DFT results

GFN1-xTB (tight binding) predicts that SiSn (No. 156) has a bulk elastic modulus of 61 GPa. EAM (force field) predicts that Al has a bulk elastic modulus of 75 GPa. As measured, it has a bulk modulus of 70 GPa (approximate). DFT-PBEsol gives MoSi2-type Au2Al (I4/mmm) (at 4 GPa) an a-axis lattice constant of 3.297 Å, a lattice constant c of 8.684 Å, a crystal density of 14.81 g cm⁻³, a mean nearest-neighbour distance of 2.700 Å, a shortest Al–neighbor distance in the first coordination shell of 2.700 Å and a maximum distance from Al to its first-shell neighbors of 3.297 Å. DFT-r2SCAN gives CdHgZn2S4 (No. 156) an electron band mass of 0.14 m_e. DFT-r2SCAN gives CdCr3Mn4O12 (No. 148) a highest spin moment of any atom of 3.760 μ_B. DFT-PBEsol gives Ga3AlAs4 (R3m) (+1.5% uniaxial strain along [1-100]) a mean lateral strain ε_lat of -0.348 %. DFT-PBE gives WMoGe2Si2 (No. 38) ((001)-plane biaxial strain: +2%) an E_strain of 14.65 meV per atom and a half-trace of the in-plane stress tensor (compression negative) of 7.844 GPa. DFT-PBEsol gives Ta3WMo2 (No. 38) (ε_[010] = -1.5%, uniaxial) a computed energy band gap of 0.0 eV. DFT-PBE predicts that K2NaMnF6 (I4/mmm) (+1.2% biaxial strain in the (001) plane) has an a-axis lattice constant of 5.949 Å, a lattice constant c of 8.741 Å, a crystal density of 2.900 g cm⁻³, a mean nearest-neighbour distance of 2.192 Å, a shortest Na–neighbor distance in the first coordination shell of 2.243 Å and a maximum distance from Na to its first-shell neighbors of 2.312 Å. When unstrained K2NaMnF6 (tetragonal distorted elpasolite, I4/mmm) is measured, a = 5.778, c = 8.577 Å. PET-MAD-S 1.6 (machine-learned potential) gives SrCd2As2 (No. 164) ((0001)-plane biaxial strain: +2.4%) (remark: without LO-TO splitting) an ω_max(Γ) of 158 cm^-1. RPBE predicts that Fe2Co3Pd3 (No. 115) (using the Fe2Co3Ni3 cell parameters) has an average DOS within approximately ±0.2 eV of the Fermi level of 0.670 states/eV per atom, a spin polarization near E_F of -50.14 % and a highest spin moment of any atom of 2.924 μ_B. DFT-PBEsol gives ZrTiO4 (No. 12) a computed direct band gap of 3.020 eV. In the lab, ZrTiO4 (alloy, Pbcn) shows a band gap of 3.65 eV (diffuse reflectance at room temperature). DFT-PBE predicts that Fe9Ga2Ge (No. 139) has a net spin moment of 1.5 μB/atom. RPBE predicts that ScAlN2 (No. 123) (ε_[100] = +1%, uniaxial) (remark: without LO-TO splitting) has an ω_max(Γ) of 608 cm^-1. PET-OMat-S (machine-learned potential) gives Fe2RhCo (P4/mmm) (+2.25% shear strain between [100] and [001]) an E_strain of 2.101 meV per atom and a shear stress component of 2.401 GPa. PW91 gives RuIr (R-3m) an average DOS within approximately ±0.2 eV of the Fermi level of 0.895 states/eV per atom and an average v_F of 7.078 10⁵ m/s.